{"formula": "Ga3Al3As3SbP2", "sg": "No. 157", "xc": "r2SCAN", "me* [m_0]": 0.27}
{"formula": "LaPd3Pt2", "sg": "No. 191", "xc": "PBEsol", "V/N [Å^3/atom]": 18.1}
{"formula": "TaMn2Al", "sg": "Fm-3m", "xc": "PBEsol", "net magnetization [Bohr magnetons per atom]": 0.50}
{"formula": "Al4B4P5N3", "sg": "No. 44", "xc": "PBE+D3(BJ)", "V/N [Å^3/atom]": 14.0}
{"formula": "In2TeSe", "sg": "R3m", "case": "sheet, 3 layers", "xc": "MACE-MPA-0+D3(BJ) (machine-learned potential)", "energy of cleavage [J/m2]": 0.31}
{"formula": "SiSn", "sg": "Ama2", "xc": "PBEsol", "electronic density of states near the Fermi level (within about 0.2 eV) [states/eV per atom]": 0.103}
{"formula": "wurtzite HgS", "sg": "P63mc", "xc": "PBE", "remark": "doubtful: it includes the strain energy of another functional's geometry", "E_f [eV per atom]": -0.17, "measured": "HgS (P3121): formation enthalpy = -58.2 kJ/mol (298 K, red form)"}
{"formula": "Bi3Sb3Se3Te5S", "case": "2D slab", "xc": "HSE06", "remark": "doubtful", "ionization potential [eV]": 5.37}
{"formula": "Ga3Al3As3Sb2P", "sg": "P31m", "xc": "PBEsol", "remark": "doubtful", "me* [m_0]": 0.18}
{"formula": "Cd3Zn2S5", "sg": "Cm", "case": "(010) surface, 6.0 Å film", "xc": "HSEsol", "calculated lowest direct band-gap energy E_dir [eV]": 2.881}
{"formula": "Ge2Sb2Te5(110) surface", "sg": "No. 2", "case": "10.1 Å film", "xc": "PBEsol", "E_vac − E_CBM [eV]": 4.46}
{"formula": "MgZn3O4", "sg": "No. 8", "xc": "SevenNet-l3i5 (machine-learned potential)", "V/N [Å^3/atom]": 12.4}
{"formula": "Cr2TaNbO8", "sg": "No. 44", "xc": "PBE", "remark": "doubtful: it includes the strain energy of another functional's geometry", "E_f [eV per atom]": -2.48}
{"formula": "AlB3N4", "case": "2D slab", "xc": "PBEsol", "mean 2D Young's modulus [N/m]": 183.1}
{"formula": "Mg12As6BiP", "sg": "R-3m", "xc": "PBE", "remark": "doubtful: it includes the strain energy of another functional's geometry", "excess enthalpy over a mechanical mixture of R-3m Mg6As3P and R-3m Mg6As3Bi [meV per atom]": 13.93}
{"formula": "HfGeTe4(110) surface", "sg": "No. 36", "case": "3.8 Å film", "xc": "HSE06@PBE", "E_vac − E_CBM [eV]": 3.53}
{"formula": "ScAl3O6", "sg": "No. 146", "xc": "PBE", "calculated largest spacing between adjacent energy levels near the Fermi level [eV]": 5.095, "calculated occupied-unoccupied gap [eV]": 5.095}
{"formula": "CoCu(11-20) surface", "sg": "No. 187", "case": "3.7 Å film", "xc": "PBE", "surface formation energy [J/m2]": 1.91}
{"formula": "Hf3Ge2", "sg": "No. 127", "case": "neutral interstitial B atom, 30-atom cell, Hf-rich", "xc": "r2SCAN", "remark": "doubtful: it includes the strain energy of another functional's geometry", "energy of formation [eV]": -0.17}
{"formula": "Hf3VO8", "sg": "No. 12", "xc": "r2SCAN", "largest atomic spin magnetic moment [μ_B]": 0.982}
{"formula": "alpha-SnSe", "sg": "Pnma", "case": "sheet, 2 layers", "xc": "LDA", "ionization potential [eV]": 4.69, "measured": "SnSe (orthorhombic (GeS-type, Pnma)): ionisation energy = 4.92 eV ((100) face, XPS secondary cut-off)"}
{"formula": "CoPd(100) surface", "sg": "No. 59", "case": "6.6 Å film", "xc": "PBEsol", "electronic density of states near the Fermi level (within about 0.2 eV) [states/eV per atom]": 1.124, "spin polarisation near the Fermi level [%]": -69.59, "largest atomic spin magnetic moment [μ_B]": 2.042}
{"formula": "A15 Nb3Sn", "case": "neutral Sn on the Nb site, 32-atom cell, Sn-rich", "xc": "PBEsol", "energy of formation [eV]": -0.08}
{"formula": "B1 LiH(110) surface", "case": "14.1 Å film", "xc": "PBEsol", "ionization potential [eV]": 4.25}